Simulation summary

Q: What does PBEsol give for Nb3Mo2Cu in P4/mmm?
A: The elastic stiffness coefficient c$_{33}$ is 310.8 GPa, the elastic stiffness coefficient c$_{44}$ is 50.93 GPa, the Poisson's ratio from the Hill-averaged bulk and shear moduli is 0.356, the v$_{L}$ (polycrystal) is 5.649 km/s, the v$_{t}$ (polycrystal) is 2.674 km/s and the elastic Debye temperature θ$_{D}$ is 357.2 K.

Task: estimate the rVV10 result for monoclinic C$_{2}$H$_{12}$F$_{6}$N$_{6}$Ti in C2/m, No. 12 (+2.4% biaxial strain in the (001) plane).
Answer: average volume per atom 9.8 Å³/atom

Q: What does HSE06+D3(BJ) give for orthorhombic H11 N1 O2 Si4 Te1 in Pmn2$_{1}$, No. 31?
A: The electron band mass is 1.08 m0.

In experiments on O1 Ti3 (P-31c) at ambient pressure, the volume is 13.72 Å³/atom (diffraction).
Q: What does r2SCAN give for rhombohedral O1 Ti3 in R32, No. 155 (at 4 GPa)?
A: The average volume per atom is 13.3 Å³/atom.

Task: estimate the r²SCAN+D3(BJ) result for triclinic C$_{16}$H$_{4}$Cl$_{4}$N$_{4}$ in P$\bar{1}$, No. 2 (+1% biaxial strain in the (001) plane) (remark: doubtful).
Answer: directionally averaged hole effective mass (harmonic mean) 1.711 m0

Q: What does SevenNet-l3i5 (machine-learned potential) give for Nb2FeCo2 in Immm?
A: The lowest ω$_{opt}$(Γ) (< 0 if imaginary) is 79.66 cm-1.

Q: What does PBEsol give for monoclinic Ag1 F1 O2 Se1 in P2$_{1}$/m, No. 11?
A: The average volume per atom is 15.2 Å³/atom.

Q: What does HISS give for rhombohedral Cs1 Pr1 S2 in R$\bar{3}$m, No. 166 (at 1 GPa)?
A: The calculated E$_{gap}$ is 0.00 eV.

Q: What does MACE-MPA-0 (machine-learned potential) give for rhombohedral Bi1 F6 Ir1 in R$\bar{3}$, No. 148?
A: The lowest ω$_{opt}$(Γ) (< 0 if imaginary) is 107.9 cm-1.

As measured, Lu2S3 (corundum, R-3c) has a band gap of 3.18 eV.
Task: estimate the rev-vdW-DF2 result for rhombohedral Lu$_{2}$S$_{3}$ (lutetium sulfide) in R$\bar{3}$m, No. 166.
Answer: calculated E$_{gap}$ 1.99 eV

Task: estimate the PET-MAD-S 1.6 (machine-learned potential) result for orthorhombic N1 O2 Sr1 Ta1 in Pmc2$_{1}$, No. 26 (-1% uniaxial strain along [010]).
Answer: E(ε) − E(0) 0.997 meV per atom and σ$_{uniaxial}$ (tensile > 0) -2.285 GPa

Task: estimate the HSE06 result for monoclinic Mn1 Se5 Ta1 in P2$_{1}$/m, No. 11 (spins ferromagnetic).
Answer: net spin moment 0.56 μB per atom

Q: What does PBEsol give for YZnGa in P-6m2?
A: The calculated E$_{gap}$ is 0.00 eV.

Q: What does SCAN give for cubic Pt7 Si1 in Fm$\bar{3}$m, No. 225?
A: The formation energy from the elements is -0.20 eV/atom.

Task: estimate the HSE06 result for tetragonal Al1 Na1 Te2 in I$\bar{4}$2d, No. 122.
Answer: calculated E$_{gap}$ 3.11 eV

Q: What does PBEsol give for InB3N4 in Amm2?
A: The calculated minimum vertical band gap is 0.798 eV.